Computed values

With r²SCAN, we obtain for Zn2SnSiN4 in Pmn2_1 a volume of 11.7 Å³/atom.

Calculations on rock-salt barium selenide with r2SCAN+rVV10 yield a density of 4.98 g/cm³, an energy above competing phases of -340 meV/atom and a cohesive energy of 4.86 eV/atom. As measured, it has a density of 5.02 g/cm³ (B1) and a cohesive energy of 191 kcal/mol (298 K).

Calculations on the (100) facet of magnesium gallium selenide (MgGa2Se4) in I-4 with r2SCAN+rVV10 yield a surface energy of 0.68 J/m2.

Calculations on GaAl3As4 in P-43m with r²SCAN yield a volume of 22.9 Å³/atom.

With HSE, we obtain for Li2MgSc4Si8O24 in C2/m a calculated least direct gap of 6.58 eV.

Calculations on ZnGa2GeN4 in I-42m with HISS yield a calculated band gap by HISS of 3.85 eV and a calculated excess of the least direct gap over the band gap by HISS of 0.00 eV. Experimentally, ZnGa2GeN4 (alloy, P63mc) has a band gap of 3.02 eV.

Calculations on Ga2GeTe in I-42d (gap: HSE06, wavelength: 1550, thickness: 500) with r2SCAN with independent particles and HSE06's gap, where absorption reaches 1 per μm yield a photon energy at which absorption reaches 1 per μm of 1.18 eV.

With r²SCAN, we obtain for the (0001) La2AlI3 surface in P-3m1 a work function of 4.07 eV.